Calculated properties

Sc4HfGeSi2O14 (Cm) | r2SCAN | computed lowest direct bandgap: 5.028 eV
ZnSnPbCl6 (P312) | HSE03 | computed lowest direct bandgap: 2.285 eV
KBiHf2O6 (Pmm2), pressurized to 5 GPa | r2SCAN | computed lowest direct bandgap: 4.101 eV
rock-salt NaCl (Fm-3m) | LDA | computed lowest direct bandgap: 5.163 eV; vs measured: band gap = 8.97 eV
InGa3PAs3 (Pm) | PBE0@PBE | computed lowest direct bandgap: 1.628 eV
Rb2AgBiCl6 (Fm-3m) | r2SCAN | computed lowest direct bandgap: 3.167 eV
ordered Ge1.5Si1.5N4 (C2) | HSE06@PBE | computed lowest direct bandgap: 4.615 eV
moissanite-6H (silicon carbide), initial space group P63mc | r2SCAN | computed lowest direct bandgap: 3.555 eV; vs measured: SiC (cubic, F-43m): smallest direct gap = 6.0 eV (300 K)
MgAl2O4 spinel (Fd-3m), -1.5% biaxial strain in the (001) plane | HSE06@PBE | computed lowest direct bandgap: 7.198 eV
GaAlO3 (R32), (0001) biaxial strain, ε = +1% | r2SCAN | computed lowest direct bandgap: 4.716 eV; vs measured: GaAlO3 (alloy, R-3c): band gap = 6.45 eV (film, XPS energy-loss onset)
GeSi5N8 (R-3m), +1.5% biaxial strain in the (0001) plane | HSE06@PBE | computed lowest direct bandgap: 3.515 eV
LaPb2TaO6 (C2/m), +2.4% biaxial strain in the (001) plane | HSE06@PBE | computed lowest direct bandgap: 3.057 eV
TaSbO5 (I4mm) | PBE0@PBE | computed lowest direct bandgap: 4.581 eV
Hf2Sn3O10 (Cmmm), in the unit cell of Ti2Sn3O10 | HSE06 | computed lowest direct bandgap: 4.667 eV
SnGeSb4Te8, ultrathin sheet | HSE06 | computed lowest direct bandgap: 1.024 eV
BiGe2SbS5, ultrathin sheet, under an in-plane biaxial strain of +1.5% | HSEsol | computed lowest direct bandgap: 1.110 eV
Cs2Nb2I3Br3 (Amm2), (001) biaxial strain, ε = -1% | HSE06@PBE | computed lowest direct bandgap: 1.649 eV
rutile titania, +2% [001] uniaxial strain | HSE06 | computed lowest direct bandgap: 3.279 eV; vs measured: unstrained TiO2 (rutile, P42/mnm): smallest direct gap = 3.2 eV
yttrium tantalate (YTaO4) (P-4m2) | PW91 | computed lowest direct bandgap: 2.781 eV; vs measured: YTaO4 (C2/c): band gap = 5.0 eV (transmittance)
CsPbCl3 (R3m), +1% biaxial strain in the (0001) plane, other dimensions held | HSE06@PBE | computed lowest direct bandgap: 2.569 eV
Hf2GeSiO8 (I-4m2), in the unit cell of Hf2SnSiO8 | mBJ | computed lowest direct bandgap: 6.116 eV
Co3InPbS2 (R-3m), (0001) biaxial strain, ε = -4.5% | PBE (remark: doubtful: the gap is so narrow that the bands may be crossed or inverted) | computed lowest direct bandgap: 0.447 eV
Sr2ZrSnO6 (I4/m) | HSE06@PBE | computed lowest direct bandgap: 6.045 eV
LiBiI4 (Imma), (001) biaxial strain, ε = -1% | HSE06@PBE | computed lowest direct bandgap: 2.685 eV
Al2PAs (Cm), -1.6% biaxial strain in the (001) plane | HSE06@PBE | computed lowest direct bandgap: 2.501 eV
ordered PbS0.2Te0.8 (I4/mmm) | PBE | computed lowest direct bandgap: 0.500 eV
GeC5 (P3m1), (0001) biaxial strain, ε∥ = +2.4%, ε⊥ = 0 | GW (G0W0@PBE) | computed lowest direct bandgap: 3.507 eV
ordered HfS1.5Se0.5 (P3m1), pressurized to 8 GPa | HSEsol (remark: doubtful: the step to a band edge, which was taken from another method's bands, may not hold here) | computed lowest direct bandgap: 1.815 eV
ordered Hf0.25Ti0.75O2 (Immm), (001) biaxial strain, ε = +0.75% | HSE06 | computed lowest direct bandgap: 3.683 eV
rubidium tin bromide (RbSnBr3) (Pm-3m), (111) biaxial strain, ε = +0.5% | PBE0 | computed lowest direct bandgap: 2.128 eV
hexagonal potassium antimonide | GW (G0W0@PBE) | computed lowest direct bandgap: 0.714 eV; vs measured: band gap = 1.1 eV (hexagonal, n-type photocathode)
ZnTeO4 (F-43m) | revPBE | computed lowest direct bandgap: 1.827 eV